(100)-oriented TiNbAu surface (P4/nmm), 8.3 Å thick layer by hybrid DFT (HSE06) (remark: doubtful: it includes the strain energy of another functional's geometry) -> surface energy per unit area 2.10 J/m²
Hf2CoSi2 (C2/m), substitutional Bi on the Si site (BiSi) (next to 3 Co, 5 Hf and 1 Si), 1 in every 12 substituted by DFT-PBEsol -> DOS within ~0.4 eV of EF 0.581 states/eV per atom
CoPt3Ni2 (C2/m) by hybrid DFT (HSE06) -> DOS within ~0.2 eV of EF 0.243 states/eV per atom, spin polarisation near the Fermi level 1.95 %, maximum local spin moment 2.409 μB
(100)-oriented AgCu7 surface (I4/mmm), 9.1 Å thick layer by DFT (r2SCAN) -> surface energy per unit area 1.55 J/m²
Zr4AlC2Sb (P-6m2), neutral Zr-site vacancy (VZr) (site 2 of 2), 32-atom host supercell by DFT (r2SCAN) -> DOS within ~0.4 eV of EF 0.474 states/eV per atom
(001)-oriented TaNbN surface (P2_1/m), 10.8 Å thick layer by hybrid DFT (HSE06) -> DOS within ~0.2 eV of EF 0.478 states/eV per atom
(001)-oriented BaPtGa surface (P2_13), 13.6 Å thick layer by hybrid DFT (HSE06) -> theoretical band gap 0.00 eV
Cu2GaAlO4 (Pmma), neutral F at an interstitial site (F_i), 32-atom host supercell by CAM-B3LYP -> theoretical maximum bandgap in the neighbourhood of the Fermi energy 1.481 eV, total magnetization of the cell 1 μB, maximum local spin moment 0.407 μB; vs measured: undoped CuAl0.5Ga0.5O2 (alloy, R-3m): band gap = 2.84 eV (optical absorption)
Bi2Ge2O7 (C2/m) by hybrid DFT (HSE06) -> theoretical maximum bandgap in the neighbourhood of the Fermi energy 3.148 eV, theoretical ε(lowest unoccupied) − ε(highest occupied) 3.148 eV
(10-11)-oriented CoNi surface (R-3m), 8.5 Å thick layer by vdW-DF-C09 -> net spin moment 1.17 μB per atom
WMoS3Se (C2/m), sheet, 1 layer by rVV10 -> theoretical band gap 1.55 eV
PdNiCuIn2 (P3m1), substitutional Ag on the Pd site (AgPd) (next to 4 Cu, 4 In and 3 Ni), with 16.7% silver by hybrid DFT (HSE06) -> DOS within ~0.4 eV of EF 0.360 states/eV per atom
InBi4Se7 (P-3m1), neutral In interstitial, 36-atom cell, from the pure elements by DFT (LDA) (remark: doubtful: it includes the strain energy of another functional's geometry) -> formation energy -0.06 eV
(001)-oriented LaPtGe2 surface (Cmcm), 8.8 Å thick layer by hybrid DFT (HSE06) -> work function φ 3.91 eV
YRuZn2 (I4/mmm) by hybrid DFT (HSE06) -> DOS within ~0.4 eV of EF 0.271 states/eV per atom
(010)-oriented B4P2AsSb surface (Cm), 8.4 Å thick layer by optB88-vdW (remark: doubtful: it includes the strain energy of another functional's geometry) -> surface energy per unit area 1.57 J/m²
CoFCl, neutral Co-site vacancy (VCo) in a sheet, 36-atom host supercell by DFT-PBEsol -> out-of-plane distance between the outermost atoms 3.195 Å, average outward displacement of the defect's nearest neighbors 0.103 Å, largest displacement of a host atom 0.327 Å
MgHg3SeTe3 (Pmm2) by DFT (r2SCAN) (remark: doubtful: the gap is so narrow that the bands may be inverted) -> average electron effective mass 0.04 m_e
RbAgI2 (I-4m2), Br substituting for I, 1 in 18 by SOGGA -> theoretical maximum bandgap in the neighbourhood of the Fermi energy 2.038 eV, theoretical ε(lowest unoccupied) − ε(highest occupied) 2.038 eV
Mg3Y2Cu (R-3m), substitutional Fe on the Cu site (FeCu), 1 in every 4 substituted by DFT-PBEsol -> ΔE_sub 1.07 eV
(11-20)-oriented MgCu2Se2 surface (R-3m), 3.9 Å thick layer by optB86b-vdW -> VBM depth below vacuum 5.11 eV
CsCaSbCl6 (P312), neutral O at an interstitial site (O_i), 27-atom host supercell by hybrid DFT (HSE06) -> theoretical maximum bandgap in the neighbourhood of the Fermi energy 3.896 eV, theoretical ε(lowest unoccupied) − ε(highest occupied) 3.896 eV
(010)-oriented Ag2PdO2 surface (Immm), 9.0 Å thick layer by DFT (r2SCAN) -> surface energy per unit area 0.93 J/m²
(110)-oriented Ti2CrCo surface (Fm-3m), 8.4 Å thick layer by vdW-DF-C09 -> work function φ 4.18 eV
(100)-oriented Hf2CuIn surface (I4/mmm), 8.8 Å thick layer by hybrid DFT (HSE06) (remark: doubtful: it includes the strain energy of another functional's geometry) -> surface energy per unit area 1.70 J/m²
La4Cs4Se3STe4 (R3m) by hybrid DFT (HSE06) -> average volume per atom 39.3 Å^3/atom
Mo2RhNi (I4/mmm) by DFT (LDA) -> DOS within ~0.2 eV of EF 0.964 states/eV per atom, avg. Fermi velocity vF 3.515 10⁵ m/s, modulus of rigidity (Hill average) 126.3 GPa, Hill-averaged Young's modulus 331.9 GPa, stiffness matrix element C11 382.7 GPa, stiffness matrix element C12 279.4 GPa
MoReS2Se2 (Pm), isolated sheet, number of layers: 2 by TASK -> DOS within ~0.2 eV of EF 0.494 states/eV per atom
B2 NiMn (Pm-3m), Pt substituting for Mn, 1 in 16 by DFT (r2SCAN) -> ΔE_sub 0.09 eV
NbVI6 (P-31m), neutral Cu at an interstitial site (Cu_i), 24-atom host supercell by N12 (remark: doubtful: the moment doesn't fit the electron count, so bands are partly filled on this k-mesh) -> total magnetization of the cell 6.828 μB, maximum local spin moment 2.169 μB
Rb2Ba3Cu2Sb2S10 (C2/m), neutral H at an interstitial site (H_i), 38-atom host supercell by DFT (r2SCAN) -> largest displacement of a host atom 0.576 Å
In6P5As (Pm), neutral As on the P site (AsP) (site 3 of 5), 24-atom supercell, referenced to the pure elements by DFT-PBEsol -> formation energy 0.06 eV